Computed values

Calculations on tetragonal CoFeNiPt (P4mm) with PBE yield a computed band gap Eg of 0.0 eV.

Calculations on rutile TiO2 (P42/mnm) with HSEsol yield a computed band gap Eg of 3.4 eV. Experiment gives it a band gap of 3.0 eV (rutile).

Calculations on orthorhombic AlCuF₄ (Cmmm) with PW91 yield a computed band gap Eg of 0.6 eV.

With PBE+D3(BJ), we obtain for monoclinic MoSe₈TiZr₂ (P2/m) (uniaxial strain ∥ [010]: -4.5%) a computed band gap Eg of 0.0 eV.

Calculations on In2CdF4 (I4/mmm) (on the lattice of In2FeF4) with PBEsol yield a computed band gap Eg of 2.1 eV.

Calculations on orthorhombic cobalt digermanide (Cmce) with LDA (VWN) yield a computed band gap Eg of 0.0 eV. As measured, CoGe2 (phase not stated) has a band gap of 0 eV (metallic, no gap).

Calculations on hexagonal magnesium monosulfide (P6₃mc) with HSE06@PBE yield a computed band gap Eg of 4.5 eV.

Calculations on cubic strontium titanium oxide (Pm-3m) with GW (G₀W₀@PBE) yield a computed band gap Eg of 3.3 eV. In the lab, it shows a band gap of 3.2 eV (powder, photoelectrochemical photocurrent spectrum).